First-principles data

With r2SCAN, we obtain for tetragonal NaZrSb (space group #129) a calculated band gap of 0.00 eV.
With r2SCAN, we obtain for triclinic Ba$_{8}$Al$_{16}$O$_{31}$ (space group #1) a calculated band gap of 2.71 eV.
With HSE06, we obtain for rhombohedral GdYN$_{2}$ (space group #166) a calculated band gap of 0.51 eV.
With r2SCAN, we obtain for LaHfN2 (space group R-3m) a calculated band gap of 0.00 eV.
Calculations on rhombohedral CaAl$_{2}$O$_{4}$ (space group #146) with an optimally tuned hybrid yield a calculated band gap of 6.62 eV.
With r2SCANh, we obtain for HfGeO4 (space group Cmcm) a calculated band gap of 4.45 eV.
With DD-RSH-CAM with spin-orbit coupling, we obtain for rhombohedral InSiSe$_{3}$ (space group #148) a calculated band gap of 1.79 eV.
Calculations on In2Al3Sb5 (space group Cmc21) with DD-r2SCANH with spin-orbit coupling yield a calculated band gap of 1.19 eV.
Calculations on tetragonal ZnAlON (space group #109) with r2SCANh yield a calculated band gap of 3.25 eV.
Calculations on orthorhombic LaSiP$_{3}$ (space group #33) with r2SCAN yield a calculated band gap of 0.67 eV.
Calculations on orthorhombic CH$_{2}$B$_{3}$N$_{3}$ (space group #25) with DD-RSH-CAM yield a calculated band gap of 7.11 eV.
With r2SCAN, we obtain for orthorhombic Hf$_{2}$BeB$_{3}$ (space group #69) a calculated band gap of 0.00 eV.
With r2SCAN, we obtain for YMoN2 (space group Pnma) a calculated band gap of 0.00 eV.
With r2SCAN+rVV10, we obtain for Na4Li2CaPdSc2O8 (space group P-1) a calculated band gap of 2.54 eV.
Calculations on monoclinic LaYO$_{2}$(O$_{2}$) (space group #8) with HSE06 yield a calculated band gap of 5.52 eV.
With G0W0 with spin-orbit coupling, we obtain for trigonal Pb$_{2}$CdS$_{3}$ (space group #164) a calculated band gap of 1.12 eV.
Calculations on monoclinic HfZrCl$_{8}$ (space group #5) with HSE06 yield a calculated band gap of 4.47 eV.
Calculations on orthorhombic Be$_{2}$PN$_{3}$ (space group #62) with r2SCAN yield a calculated band gap of 5.03 eV.
With r2SCAN, we obtain for AgIn(SeO4)2 (space group C2/m) a calculated band gap of 1.50 eV.
Calculations on hexagonal CaSi$_{2}$ (space group #194) with HSE06+D3 yield a calculated band gap of 0.00 eV. In experiments on CaSi2 (Cc type, tetragonal), the band gap is 0 eV (a metal, no gap).
With HSE06, we obtain for monoclinic Ag$_{2}$Cd$_{3}$SiSe$_{6}$ (space group #9) a calculated band gap of 1.31 eV.
With r2SCAN, we obtain for AgSbO3 (space group Fd-3m) a calculated band gap of 0.95 eV. Experimentally, it has an optical gap of 2.3 eV (at room temperature, by spectroscopic ellipsometry, on a polished pressed pellet).
With HSE06, we obtain for orthorhombic TlBiS$_{4}$ (space group #54) a calculated band gap of 0.84 eV.
Calculations on tetragonal DyMgSn (space group #139) with r2SCAN (remark: 4f levels left out) yield a calculated band gap of 0.00 eV.